Compound & Symmetry & System & Theory & Remark & Highest Γ-point phonon frequency [cm^-1] & experimental value \\
\hline
La$_{2}$Ir$_{2}$Ni & Immm, no. 71 & +3% biaxial strain parallel to (001) & DFT (r2SCAN) & without LO-TO splitting & 193 & - \\
SrAu$_{2}$ & Fd-3m, no. 227 & - & DFT (LDA) & without LO-TO splitting & 177 & - \\
BaMgCu$_{2}$P$_{2}$ & P-3m1, no. 164 & - & DFT (PBEsol) & without LO-TO splitting & 280 & - \\
4H-GaSe & - & +2% strain along the [1-100] axis, no transverse cell relaxation & rVV10 & without LO-TO splitting & 283 & unstrained GaSe (ε, P-6m2): highest zone-centre phonon = 308 cm⁻¹ (298 K, A1' mode, Raman) \\
cubic BaSi$_{2}$ & - & -1.2% biaxial strain parallel to (001) & PET-OMat-S (machine-learned potential) & without LO-TO splitting & 339 & BaSi2 (orthorhombic, Pnma): highest zone-centre phonon = 486 cm⁻¹ (film, Raman microscopy) \\
TaPd$_{2}$P$_{2}$ & P-3m1, no. 164 & - & DFT (PBEsol) & without LO-TO splitting & 350 & - \\
CuTa2Sb3 & P-4m2 & on the lattice of CuZr2Sb3 & PET-OMat-S (machine-learned potential) & without LO-TO splitting & 152 & - \\
ZnO & P6$_{3}$mc, no. 186 & - & PET-MAD-S 1.6 (machine-learned potential) & without LO-TO splitting & 559 & - \\
ScCu$_{3}$In$_{2}$O$_{6}$ & P-3m1, no. 164 & - & DFT (r2SCAN) & without LO-TO splitting & 736 & - \\
alpha-V$_{2}$O$_{5}$ & - & +3% uniaxial strain parallel to [010] & MACE-MPA-0 (machine-learned potential) & doubtful: it relaxed to a cell whose proportions differ from the given one's by over 8%; without LO-TO splitting & 1013 & unstrained V2O5 (Pmmn): highest zone-centre phonon = 992 cm⁻¹ (Raman spectroscopy) \\
antiperovskite Ti$_{3}$AlC & - & +2.4% (001) biaxial strain, out-of-plane dimension fixed & WC & without LO-TO splitting & 706 & - \\
LaRhAl$_{5}$ & P4/mmm, no. 123 & - & PET-OMAD-S (machine-learned potential) & without LO-TO splitting & 355 & - \\
NaLi$_{2}$MoF$_{6}$ & R-3, no. 148 & +1.5% uniaxial strain parallel to [0001] & DFT (PBEsol) & without LO-TO splitting & 524 & - \\
NiSi & P213 & on the lattice of NiGe & DFT (r2SCAN) & without LO-TO splitting & 311 & NiSi (Pnma): highest zone-centre phonon = 398 cm⁻¹ (film, Raman scattering at room temperature) \\
W2MoS5Te & Cm & - & GFN1-xTB (tight binding) & without LO-TO splitting & 423 & - \\
Mg$_{2}$Al$_{2}$S$_{2}$Se$_{3}$ & P-3m1, no. 164 & - & rVV10 & without LO-TO splitting & 545 & - \\
Ti$_{5}$Pt$_{3}$ & P4/mmm, no. 123 & - & DFT (PBEsol) & without LO-TO splitting & 303 & - \\
TaNb$_{3}$As$_{2}$P$_{2}$ & Cm, no. 8 & -2.4% biaxial strain parallel to (001) & MACE-MPA-0 (machine-learned potential) & without LO-TO splitting & 346 & - \\
Mo4S3SeTe4 & P3m1 & +1.6% biaxial strain in the (0001) plane, other dimensions held & rVV10 & without LO-TO splitting & 390 & - \\
RbICl$_{2}$ & P6$_{3}$/mmc, no. 194 & - & MACE-MPA-0 (machine-learned potential) & without LO-TO splitting & 308 & - \\
Pd$_{3}$Bi & Pmmn, no. 59 & - & PET-MAD-S 1.6 (machine-learned potential) & without LO-TO splitting & 162 & - \\
BaPdZn$_{2}$Si & I4mm, no. 107 & shear strain of +1.5% between the [110] and [001] directions & hybrid DFT (HSE06) & without LO-TO splitting & 267 & - \\
cubic TiAl$_{3}$ & - & shear strain of +3% between the [110] and [001] directions & DFT (r2SCAN) & without LO-TO splitting & 368 & - \\
La4RuZn & Cmmm & - & PET-OMat-S (machine-learned potential) & without LO-TO splitting & 137 & - \\